At the r2SCAN level, BaSrCaMg (No. 99) (remark: metallic, and in good metals electrons carry most of the heat) shows a bulk over shear modulus of 2.00, a longitudinal sound speed of 3.10 km/s, a transverse sound speed of 1.70 km/s, a mean sound speed of 1.89 km/s, a Debye temperature of 157 K and a minimum lattice thermal conductivity of 0.28 W/(m K).

According to r2SCAN, Rh4SbAs3 (No. 6) (remark: metallic, and in good metals electrons carry most of the heat) has a bulk over shear modulus of 2.58, a longitudinal sound speed of 5.03 km/s, a transverse sound speed of 2.54 km/s, a mean sound speed of 2.85 km/s, a Debye temperature of 334 K and a minimum lattice thermal conductivity of 0.87 W/(m K).

According to r2SCAN+U, LaCoTeO6 (No. 149) has a bulk over shear modulus of 2.47, a longitudinal sound speed of 6.31 km/s, a transverse sound speed of 3.24 km/s, a mean sound speed of 3.63 km/s, a Debye temperature of 460 K and a minimum lattice thermal conductivity of 1.3 W/(m K).

At the r2SCAN level, Y2Rh3Si5 (C2/c) (remark: metallic, and in good metals electrons carry most of the heat) shows a bulk over shear modulus of 2.17, a longitudinal sound speed of 6.30 km/s, a transverse sound speed of 3.37 km/s, a mean sound speed of 3.76 km/s, a Debye temperature of 442 K and a minimum lattice thermal conductivity of 1.1 W/(m K).

At the r2SCAN level, Hg2Te2O7 (No. 15) shows a bulk over shear modulus of 2.45, a longitudinal sound speed of 3.98 km/s, a transverse sound speed of 2.05 km/s, a mean sound speed of 2.29 km/s, a Debye temperature of 286 K and a minimum lattice thermal conductivity of 0.79 W/(m K).

At the r2SCAN level, HfGe2 (No. 180) (remark: metallic, and in good metals electrons carry most of the heat) shows a bulk over shear modulus of 1.34, a longitudinal sound speed of 4.98 km/s, a transverse sound speed of 3.04 km/s, a mean sound speed of 3.36 km/s, a Debye temperature of 385 K and a minimum lattice thermal conductivity of 0.91 W/(m K).

At the r2SCAN+rVV10 level, LiAlS3O6Cl4 (No. 62) shows a bulk over shear modulus of 2.39, a longitudinal sound speed of 3.08 km/s, a transverse sound speed of 1.60 km/s, a mean sound speed of 1.79 km/s, a Debye temperature of 197 K and a minimum lattice thermal conductivity of 0.48 W/(m K).

At the r2SCAN+U level, HfMoO4 (No. 12) shows a bulk over shear modulus of 2.28, a longitudinal sound speed of 6.87 km/s, a transverse sound speed of 3.61 km/s, a mean sound speed of 4.04 km/s, a Debye temperature of 524 K and a minimum lattice thermal conductivity of 1.5 W/(m K).

At the r2SCAN+rVV10 level, β-TeO2 shows a bulk over shear modulus of 1.98, a longitudinal sound speed of 3.33 km/s, a transverse sound speed of 1.83 km/s, a mean sound speed of 2.04 km/s, a Debye temperature of 245 K and a minimum lattice thermal conductivity of 0.63 W/(m K). In the lab, TeO2 (P41212) shows a transverse speed of sound of 0.617 km/s (slow shear mode). In the lab, TeO2 (P43212) shows a mean speed of sound of 1.907 km/s (single crystal, 303 K) and a Debye temperature of 232 K (calorimetric, specific heat down to 0.06 K). In the lab, TeO2 (tetragonal, P41212) shows a longitudinal speed of sound of 3.472 km/s (293 K, Hill average from single-crystal constants, ultrasonic pulse).

At the r2SCAN level, VRuAs (F-43m) shows a bulk over shear modulus of 3.16, a longitudinal sound speed of 5.95 km/s, a transverse sound speed of 2.81 km/s, a mean sound speed of 3.16 km/s, a Debye temperature of 375 K and a minimum lattice thermal conductivity of 1.0 W/(m K).

At the r2SCAN+rVV10 level, SnN2Se2 (No. 12) shows a bulk over shear modulus of 1.55, a longitudinal sound speed of 2.81 km/s, a transverse sound speed of 1.66 km/s, a mean sound speed of 1.83 km/s, a Debye temperature of 188 K and a minimum lattice thermal conductivity of 0.40 W/(m K).

At the r2SCAN level, La4PdS7 (C2/m) shows a bulk over shear modulus of 2.72, a longitudinal sound speed of 4.50 km/s, a transverse sound speed of 2.23 km/s, a mean sound speed of 2.51 km/s, a Debye temperature of 256 K and a minimum lattice thermal conductivity of 0.58 W/(m K).